First-principles data

* (10-10) ReNbSi surface (P-62m), 11.9 Å slab: RPBE calculated band gap 0.0 eV [observed: bulk ReNbSi (Ima2): band gap = 0 eV (a metal, no gap)]
* MoZrN2 (P-6), zirconium-site lead (3-fold site), with 16.7% lead: DFT-r2SCAN density of states within about 0.4 eV of the Fermi level 0.341 states/eV per atom
* SnSiC2 (P6_3mc): PET-OMat-S (machine-learned potential) volume 13 Å³ per atom
* (11-20) Mg2SSe surface (R3m), 8.3 Å slab: SevenNet-l3i5+D3(BJ) (machine-learned potential) surface energy 0.7 J/m²
* B19 PtTi (Pmma): DFT-r2SCAN density of states within about 0.4 eV of the Fermi level 0.908 states/eV per atom
* Pt2CdSn (P-6m2): PET-OMAD-S (machine-learned potential) lowest optical phonon at the zone centre (negative if imaginary) 102.6 cm⁻¹
* Sn2Nb (Fddd): r²SCAN+rVV10 density of states within about 0.4 eV of the Fermi level 0.502 states/eV per atom
* In6As2PSb3 (P31m): RPBE+D3 formation energy -0.2 eV per atom
* InAgI4 (P2/m), 2D sheet, 3L: PBE+D3 ionization potential 5.6 eV
* TeSe5 (P1): PET-OMAD-S (machine-learned potential) (remark: doubtful: it relaxed to a cell whose proportions differ from the given one's by over 8%) volume 25 Å³ per atom
* (010) SnSiO4 surface (Cmmm), 12.9 Å slab: DFT-PBEsol electron affinity 5.8 eV
* Ga2TeSe, sheet: DFT-PBEsol calculated band gap 1.6 eV